Calculated properties

r2SCAN run on GaAl2P3(010) (space group Imm2, orthorhombic), 17.5 Å film finished: calculated smallest direct gap = 1.975 eV
PBEsol0 run on Na3Cl2I (space group P-3m1), S substituting for I, 1 in 4 finished: calculated widest gap near the Fermi level = 3.202 eV, calculated gap between filled and empty levels = 0.000 eV, largest spin moment on one atom = 0.479 μB
PW91 run on Ga5InN6 (space group P3m1, trigonal) finished: calculated widest gap near the Fermi level = 0.831 eV, calculated gap between filled and empty levels = 0.831 eV
LDA (VWN) run on 2H-WS2 (space group P63/mmc), sheet, 3 layers finished: electron effective mass = 0.58 m_e
PBEsol run on NbPO5 (space group P4/nmm), Si substituting for P, 1 in 4 (remark: doubtful: the moment doesn't fit the electron count, so bands are partly filled on this k-mesh) finished: net spin moment of the cell = 0.680 μB, largest spin moment on one atom = 0.044 μB
LDA run on ferroelectric lithium tantalate (space group R3c, rhombohedral) finished: calculated band gap = 3.62 eV [experiment: band gap = 4.7 eV]
PET-OMAD-S (machine-learned potential) run on indium phosphide finished: volume = 25.4 Å³/atom [experiment: volume = 25.41 Å³/atom (diffraction)]
r2SCAN run on MgZnAl4Se8 (space group F-43m) (remark: doubtful: it includes the strain energy of another functional's geometry) finished: formation energy = -1.03 eV/atom
PBEsol run on K3RbNa4Te4 (space group P-43m) finished: volume = 39.1 Å³/atom
r²SCAN+D3(BJ)-ATM run on Mg4Zn3O7 (space group C2/m, monoclinic) finished: volume = 9.4 Å³/atom
PBEsol run on zinc-blende CdSe (space group F-43m), (110) surface, 13.2 Å film finished: electron affinity = 4.71 eV [experiment: CdSe (P63mc): electron affinity = 4.95 eV (approximate value)]
PBEsol run on GaAl2BAs4 (space group Pm, monoclinic), neutral gallium vacancy (V_Ga), 32-atom cell, from the pure elements (remark: doubtful: it includes the strain energy of another functional's geometry) finished: formation energy = 2.75 eV